Simulation summary

4H-SiC, Au incorporated on the Si sublattice (AuSi), lattice site of multiplicity 2 and Wyckoff letter b, bonded to 4 C, bond lengths averaging 1.89 Å
functional: DD-RSH-CAM
d_NN(Au–C) at q = +2: 2.10 Å
off-centre displacement of the Au atom at charge +2: 0.03 Å
d_NN(Au–C) at q = +1: 2.10 Å
off-centre displacement of the Au atom at charge +1: 0.02 Å
d_NN(Au–C) at q = 0: 2.13 Å
off-centre displacement of the Au atom at charge 0: 0.01 Å

clean tungsten (110) surface, reaction C4H9* → C4H8 + H* at a full inhibitor layer of butanethiol (bound by BuSH → C4H9* + S* + ½ H2; 2.7 per nm²), supercell area of 1.48 nm²
functional: r2SCAN+rVV10
remark: this method missed its lab check on layers' densities and losses
E_a: 0.28 eV
reaction energy to the adsorbed products: -0.02 eV
overall reaction energy to the desorbed, non-interacting products: 1.29 eV
E_des of the gaseous product: 1.31 eV

orthorhombic C1 Mo2 [Pbcn]
functional: r²SCAN
B_0: 308 GPa
lab value: bulk modulus = 307 GPa (by high-pressure x-ray diffraction)

PF₃ on Ru(0001) with 7.5 preadsorbed O atoms per nm², A = 1.59 nm²
functional: rev-vdW-DF2
remark: this method missed its lab check on clean surfaces; the clean surface's cell may differ in width
adsorption energy difference from the bare surface (positive if weaker): 0.19 eV

amorphous Al₂O₃ surface with an OH density of 7.2 nm⁻², reaction OH* + phenol → OPh* + H2O, supercell area of 1.11 nm²
functional: r2SCAN+rVV10
remark: this method missed its lab check on barriers; one patch of a glass that a learned potential made; the slab has a lower form
transition-state energy referenced to the reactants at infinite separation: -0.48 eV

adsorbate-free Mo(110), C atom (in C2H5; bonded to 2 H and C, and to 3 Mo of the surface) of reacted GaEt3 (split into C4H10Ga (on Mo) and C2H5 (on Mo)), θ = 0.89 nm⁻²
functional: r2SCAN ΔSCF on r2SCAN+rVV10 geometries
remark: its lab check passed, but had no case like this; other products may be lower
C 1s BE (vs. E_F, one-point calibration to experiment): 284.60 eV

Si(110):H with one Si–H bond per top-layer atom, reaction Si-H* + SiHCl3 → Si-Cl* + SiH2Cl2, supercell area of 1.25 nm²
functional: rev-vdW-DF2//r2SCAN+rVV10
remark: not checked against measurements
final-state energy with products adsorbed, relative to reactants at infinite separation: -0.30 eV
reaction energy from the separated reactants to the separated products: -0.01 eV
E_des of the gaseous product: 0.28 eV

amorphous SiO₂ surface with an OH density of 4.1 nm⁻², reaction [C4H9O3P]H* + HfCp2Me2 → [C4H9O3P]Hf(C5H5)2Me* + CH4 (HfCp2Me2 = bis(cyclopentadienyl)dimethylhafnium) at a full inhibitor layer of butylphosphonic acid (bound by BuPO3H2 + OH* → PC4H10O3* + H2O; 3.4 per nm²), 1.45 nm² surface unit cell, gas-phase pressure of 10 Pa
functional: transition-state theory on HSE06-D3(BJ)//r2SCAN+rVV10
remark: not checked against measurements; one patch of a glass that a learned potential made; the slab has a lower form; with estimated vibrations
log10(r_net / s⁻¹) per site at 150 °C, competing reactions neglected: -0.3
log10(r_net / s⁻¹) per site at 250 °C, competing reactions neglected: -0.6
log10(r_net / s⁻¹) per site at 350 °C, competing reactions neglected: -0.7

gaseous Ti(OiPr)2, name: diisopropoxotitanium
functional: ωB97M-V//ωB97X-D3(BJ)
Ti 4s character of the excess-electron orbital in the relaxed anion: 60 %
Ti 3d character of the excess-electron orbital in the relaxed anion: 31 %
proportion of the added electron's orbital lying outside the occupied shells of the free atoms at the optimized anion geometry: 7 %
RMS radius of the excess-electron orbital in the relaxed anion: 2.4 Å

benzaldehyde adsorbed on β-Si3N4(0001) with 6.0 NH2 and 6.0 NH per nm², associative (non-dissociative) adsorption at 0.67 nm⁻²
functional: r2SCAN+rVV10
remark: not checked against measurements
E_slab+ads − E_slab − E_ads,free: -0.56 eV

gaseous RhH(CO)4, p = 10 Pa, p(N₂) = 100 Pa
functional: unimolecular rate theory on ωB97M-V//PBE0-D3(BJ)
remark: this method missed its lab check on main-group rates
decadic logarithm of the maximum total rate coefficient for single-step unimolecular decomposition in s⁻¹ at 100 °C: 5.1
decadic logarithm of the maximum total rate coefficient for single-step unimolecular decomposition in s⁻¹ at 200 °C: 6.0
decadic logarithm of the maximum total rate coefficient for single-step unimolecular decomposition in s⁻¹ at 300 °C: 6.5
decadic logarithm of the maximum total rate coefficient for single-step unimolecular decomposition in s⁻¹ at 400 °C: 6.6

gaseous WHF4, name: tetrafluorohydridotungsten
functional: ωB97X-D3(BJ)
Hirshfeld atomic charge of W: 0.82 e
Hirshfeld atomic charge of H: -0.04 e
least positive Hirshfeld charge at a single F center: -0.24 e
highest net charge on an individual fluorine atom from Hirshfeld population analysis: -0.15 e
Hirshfeld N_α − N_β for the W atom: 0.80
Hirshfeld N_α − N_β for the H atom: 0.01

In-Ga-Zn oxide (amorphous, 2:1:2 metal atomic ratio), In atom (bonded to 5 O; 2.50 Å from the defect) at an O vacancy holding one H (charge +1; as H on metal; the missing O was bonded to 3 In and 1 Ga; nearest metals Ga at 1.8 Å, In at 2.4 Å, In at 2.5 Å, In at 2.5 Å and Ga at 3.6 Å)
functional: HSE06 on r2SCAN geometries
remark: such values missed their lab check, which had only other elements; a learned potential made the glass
¹¹⁵In C_Q: -275 MHz

Al(CH₃)₂ClI(ads) → Al(CH₃)₂Cl(ads) + I(ads) on Al-terminated θ-phase CuAl₂(001)
functional: harmonic transition-state theory on rev-vdW-DF2
remark: this method missed its lab check on barriers; the saddle has no imaginary mode on a rigid slab
log10 k_f(200 °C) in s⁻¹: 11.1
log10 k_f(300 °C) in s⁻¹: 11.2
log10 k_f(400 °C) in s⁻¹: 11.2
log10 k_b (s⁻¹ per site, unit coverages) at 300 °C: 9.7

the aqueous cleavage of the Ge-Ge bond of GeH(GeH3)2-GeH3 (a cluster model of germanium) by OH⁻, 3 further explicit waters, etchant at 1 mol/L, direct path with no adduct
functional: LC-ωPBE-D3(BJ)/SMD//B3LYP-D4
remark: this method missed its lab check; the change with temperature is unreliable; ωB97M-V's barriers for Ge and SiGe are far above those from measured etch rates
log10 of the reaction rate per bond in 1/s from the Eyring equation at 80 °C with 1 M etchant: -7.1

the reaction Al(N(CH3)2)F* → AlF* + N(CH3)2* on Al-terminated Al3Ti(110)
functional: harmonic transition-state theory on r2SCAN+rVV10//rev-vdW-DF2
remark: the same calculation in rev-vdW-DF2 missed its lab check on barriers
log10 k_f(200 °C) in s⁻¹: 2.7
log10 k_f(300 °C) in s⁻¹: 4.6
log10 k_f(400 °C) in s⁻¹: 5.9
log10 k_b (s⁻¹ per site, unit coverages) at 300 °C: 8.2